Calculations on cubic Y<sub>2</sub>Sc<sub>6</sub>C (Fm-3m) with PBEsol yield an energy of formation of -0.1 eV/atom.
With MACE-MPA-0 (machine-learned potential), we obtain for tetragonal PdPtSn<sub>4</sub> (P4/mmm) an energy of formation of -0.4 eV/atom.
In the lab, unstrained SnS2 (P-3m1) shows a density of 4.49 g/cm³. In the lab, unstrained SnS2 (hexagonal, P-3m1) shows a = 3.648, c = 5.899 Å. With r2SCAN+D3(BJ), we obtain for 2H-stannic sulfide (P-3m1) (uniaxial strain ε = +0.8% along [11-20]) a lattice constant a of 3.660 Å, a lattice constant c of 5.931 Å, a density of 4.390 g/cm³, a mean distance to the nearest neighbour of 2.564 Å, a shortest distance from S to its first shell of neighbours of 2.564 Å and a longest distance from S to its first shell of neighbours of 2.576 Å.
With MACE-MPA-0 (machine-learned potential), we obtain for RuNiCuAl3 (P4mm) (remark: without LO-TO splitting) a top optical phonon of 346 cm-1.
With PET-OMat-S (machine-learned potential), we obtain for Cu8Ga (I4/mmm) an energy of formation of 0.0 eV/atom.
Calculations on MgHfO3 (R-3) (on the lattice of CdHfO3) with r2SCAN+D3(BJ) yield a computed smallest direct gap of 5.268 eV.
Calculations on rhombohedral SiCl<sub>3</sub> (R-3) (external pressure of 8 GPa) with PET-OMAD-S+D3(BJ) (machine-learned potential) (remark: without LO-TO splitting) yield a top optical phonon of 662 cm-1.
With r2SCAN, we obtain for cubic YRhPdIn (F-43m) an energy of formation of -0.8 eV/atom.
With PBEsol, we obtain for monoclinic La<sub>2</sub>CoRh<sub>2</sub>Ni (C2/m) a density of states within about 0.4 eV of the Fermi level of 0.903 states/eV per atom, a shear modulus (Hill average) of 39.82 GPa, a Young's modulus (Hill average) of 109.1 GPa, a highest zone-centre vibration of the computed cell of 246.8 cm⁻¹, an energy of mixing from La2Rh3Ni and La2Co3Ni in the R-3m structure of -2.042 meV/atom and a Poisson's ratio (Hill average) of 0.370.
Calculations on cubic Fe<sub>3</sub>RuSi<sub>4</sub> (Im-3m) with PBEsol yield a volume of 11 Å³/atom.
Calculations on monoclinic As<sub>2</sub>TlO<sub>4</sub>F (C2/m) with r2SCAN (remark: doubtful: it relaxed to a cell whose proportions differ from the given one's by over 8%; without LO-TO splitting) yield a top optical phonon of 667 cm-1.
Calculations on tetragonal Na<sub>2</sub>AlGaSe<sub>4</sub> (I-42m) with r2SCAN yield a volume of 23 Å³/atom.
With HSE06, we obtain for K2ZrH6 (P-62m) a lowest optical phonon at the zone centre (negative if imaginary) of 78.54 cm⁻¹.
With MS0, we obtain for LaCuOTe (P4/nmm) an energy of formation of -2.0 eV/atom.
Calculations on tetragonal BeCdGe<sub>2</sub>P<sub>4</sub> (I-4) with PET-OMAD-S (machine-learned potential) yield an elastic constant C44 of 55.20 GPa, a Poisson's ratio (Hill average) of 0.271, a longitudinal speed of sound in a polycrystal of 5.749 km/s, a transverse speed of sound in a polycrystal of 3.224 km/s and an elastic Debye temperature of 396.3 K.
With revTPSS, we obtain for tetragonal CaIrRuSi<sub>2</sub> (I-4m2) (in the unit cell of CaIrRuGe<sub>2</sub>) a density of states within about 0.2 eV of the Fermi level of 0.497 states/eV per atom.
In experiments on AuCu (P4/mmm), the volume is 14.39 Å³/atom (diffraction). With PBEsol, we obtain for tetra-auricupride (AuCu) a volume of 14 Å³/atom.
With r2SCAN, we obtain for orthorhombic Y<sub>2</sub>HfTi<sub>3</sub>Ir<sub>4</sub> (C222) (uniaxial strain ε = +1.6% along [100]) a volume of 20 Å³/atom.
As measured, Al0.5Ga0.5N (alloy, P63mc) has an electronic permittivity of 4.4 (film, in the basal plane, infrared ellipsometry). With PBEsol, we obtain for rhombohedral GaAlN<sub>2</sub> (R3m) (-1% (10-10) biaxial strain) a lowest optical phonon at the zone centre (negative if imaginary) of 111.1 cm⁻¹, a mean electronic relative permittivity of 5.182 and a long-wavelength refractive index (mean over directions) of 2.276.
With HSE06, we obtain for monoclinic GaAgTe<sub>4</sub> (P2/m) (external pressure of 1 GPa) (remark: without LO-TO splitting) a top optical phonon of 191 cm-1.
With r2SCAN+D3(BJ), we obtain for rhombohedral Sb<sub>2</sub>Se<sub>2</sub>Te (R-3m) (uniaxial strain ε = -1% along [11-20]) a computed smallest direct gap of 0.581 eV.
With PBEsol, we obtain for orthorhombic Ru<sub>2</sub>C (Pnnm) a density of states within about 0.4 eV of the Fermi level of 0.938 states/eV per atom.
In the lab, CdO (rocksalt, Fm-3m) shows a highest zone-centre phonon of 262 cm⁻¹ (infrared measurements). With LDA, we obtain for rhombohedral cadmium monoxide (CdO) (R3m) (remark: without LO-TO splitting) a top optical phonon of 475 cm-1.
When AgInTe2 (chalcopyrite, I-42d) is measured, the thermal conductivity is 1.55 W/(m K). Calculations on tetragonal silver indium ditelluride (AgInTe<sub>2</sub>) (P-4m2) with PBEsol yield a lowest optical phonon at the zone centre (negative if imaginary) of 30.95 cm⁻¹, a mean lattice thermal conductivity at 300 K of 3.000 W/(m K) and a mean lattice thermal conductivity at 300 K with a single isotope of each element of 3.016 W/(m K).